With GGA-PBE, we obtain for monoclinic ordered Ta0.5Nb2.5S2O2 (space group Pm) (remark: doubtful: the cell and its end members may not have kept one structure) an energy of mixing from Nb3S2O2 and Ta3S2O2 in the Pm structure of -2.838 meV/atom.
With r2SCAN meta-GGA, we obtain for monoclinic TaZrSe4 (space group C2/c) (remark: doubtful: it includes the strain energy of another functional's geometry) a formation energy of -1.19 eV per atom.
With GGA-PBEsol, we obtain for a (100)-oriented orthorhombic Ti2CoAuGe2 surface (space group Pmn2_1) (film thickness 3.8 Å) a mean distance to the nearest neighbour of 2.346 Å, a distance between the film's outermost nuclei of 2.398 Å and a shortest distance between two atoms of 2.035 Å.
With r2SCAN meta-GGA, we obtain for a neutral Ga-site vacancy in rhombohedral Mg3GaAlO6 (space group R3m) (44 atoms per supercell, pure elements as reference) a formation energy of 9.34 eV.
Calculations on rhombohedral NiAlO3 (space group R-3) with GGA-PBEsol yield a volume of 8.8 Å³ per atom.
Calculations on a P dopant on a Ge site (next to 4 Si) in orthorhombic ordered Sn0.2Si0.3Ge0.5 (space group Imm2) (20% P doping) with r2SCAN meta-GGA yield a lattice constant a of 4.256 Å, a lattice constant b of 20.13 Å, a lattice constant c of 5.431 Å, a mean distance from the doped site to its 4 nearest neighbours of 2.326 Å and a change in volume per atom of -3.031 %.
With revPBE, we obtain for rhombohedral MnVN2 (space group R-3m) a net magnetic moment of 0.91 μB per atom.
With HSE06@PBE, we obtain for a (010)-oriented monoclinic HfO2 surface (film thickness 10.4 Å) a theoretical smallest direct gap of 3.315 eV. Experimentally, bulk HfO2 (monoclinic, P21/c) has a smallest direct gap of 5.61 eV (powder, 300 K, diffuse reflectance).
With GGA-PBEsol, we obtain for a Ga dopant on a C site in minrecordite CaZnC2O6 (1 out of 8) a net spin moment of the cell of 1 μB and a largest spin moment on one atom of 0.129 μB.
Calculations on cubic HfCoSi (space group F-43m) with PET-OMat-S (machine-learned potential) (remark: without LO-TO splitting) yield a highest zone-center phonon frequency of 256 cm⁻¹.
Calculations on monoclinic BeZnSTe (space group Cm) with HSE06@PBE yield a theoretical smallest direct gap of 2.655 eV.
Calculations on a (100)-oriented tetragonal Si5C surface (space group I-4m2) (H-terminated 3.6 Å slab) with GGA-PBEsol yield a surface energy relative to the bulk and H2 molecules of -0.137 J/m².
With r2SCAN meta-GGA, we obtain for a two-dimensional (2D) nanosheet of Bi3SbTe6 an electron affinity of 4.34 eV.
With DFT-LDA, we obtain for the (111) surface of NaTl-type LiZn (space group Fd-3m) (10.5 Å film) a work function of 2.92 eV.
With GGA-PBEsol, we obtain for a (11-20)-oriented trigonal ordered PbS0.5Se0.5 surface (space group P3m1) (film thickness 4.2 Å) a surface energy of 0.27 J/m².
With PET-OMat-S (machine-learned potential), we obtain for the (010) surface of TiIrSi2 (space group Pmc21) (4.7 Å film) a surface energy of 1.37 J/m².
Calculations on fluorite-type CoSi2 (space group Fm-3m) with GGA-PBE yield a density of states within about 0.2 eV of the Fermi level of 0.354 states/eV per atom and a mean Fermi velocity of 7.316 10⁵ m/s.
Calculations on tetragonal KNa2AuO (space group P4/mmm) with GGA-PBE (remark: doubtful: the cell and its end members may not have kept one structure) yield an energy of mixing from K3AuO and Na3AuO in the Pm-3m structure of 35.81 meV/atom.
With GGA-PBE, we obtain for a (001)-oriented tetragonal MgCuAs surface (space group P4/nmm) (film thickness 12.6 Å) a surface energy of 0.55 J/m².
Calculations on a (0001)-oriented hexagonal ordered Hf0.25Zr0.75 surface (space group P6_3/mmc) (film thickness 5.1 Å) with GGA-PBE yield a work function of 3.59 eV.
Calculations on a (001)-oriented γ-LiAlO2 surface (film thickness 4.7 Å) with RPBE yield an ionization potential of 5.97 eV.
With revTPSS, we obtain for a neutral In vacancy (site 4 of 4) in In4PAs3 (space group R3m) (32-atom cell, from the pure elements) (remark: doubtful: it includes the strain energy of another functional's geometry) a formation energy of 3.04 eV.
With PBE+D3(BJ), we obtain for a P dopant on a Se site in rhombohedral MgAl2S2Se2 (space group R-3m) ((0001) biaxial strain ε∥ = -2.4% (ordered-cell indexing), 1 of 8 sublattice sites) a lattice constant a of 3.694 Å, a lattice constant c of 37.69 Å, a mean distance from the doped site to its 3 nearest neighbours of 2.316 Å and a change in volume per atom of -0.311 %.
With r²SCAN+D3(BJ), we obtain for a sheet of BiSbSeTe2 (space group R3m) (2 layers) (remark: doubtful) an ionization potential of 5.10 eV.
Calculations on As substituting for S (site 2 of 3) in SrCa4S5 (space group R-3m) (1 in 15) with r2SCAN meta-GGA yield a net spin moment of the cell of 1 μB and a largest spin moment on one atom of 0.335 μB.
With HSE06 hybrid DFT, we obtain for Al8AsP3Sb4 (space group R3m) (remark: doubtful: it includes the strain energy of another functional's geometry) an energy of mixing from Al2AsSb and Al2PSb in the R3m structure of 1.087 meV/atom.
With HSE03, we obtain for the (11-20) surface of ScGaZnO4 (space group R3m) (8.2 Å film) an ionization potential of 6.74 eV.
Calculations on a two-dimensional (2D) nanosheet of trigonal MoSeTe (space group P-3m1) (1-layer) with PBE+D3(BJ) yield a cleavage energy of 0.58 J/m².
Calculations on orthorhombic LaOBiTe2 (space group Cmme) with HSE06@PBE yield a theoretical widest gap near the Fermi level of 0.898 eV and a theoretical gap between filled and empty levels of 0.898 eV.
Calculations on a neutral S-site vacancy (site 1 of 3) in 9R-ZnS (supercell size: 24 atoms, chemical potential limit: S-rich) with SevenNet-0 (machine-learned potential) yield a formation energy of 3.98 eV.
Calculations on a (11-20)-oriented w-BN surface (film thickness 5.1 Å) with revPBE yield a theoretical smallest direct gap of 3.983 eV. Experiment gives BN (hexagonal (layered), P63/mmc) a smallest direct gap of 6.42 eV (film, 300 K, photocurrent excitation spectroscopy).
Calculations on a (11-20)-oriented trigonal ordered Cd0.5Hg0.5S0.5Se0.5 surface (space group P3m1) (film thickness 8.6 Å) with GGA-PBE yield an electron affinity of 4.63 eV.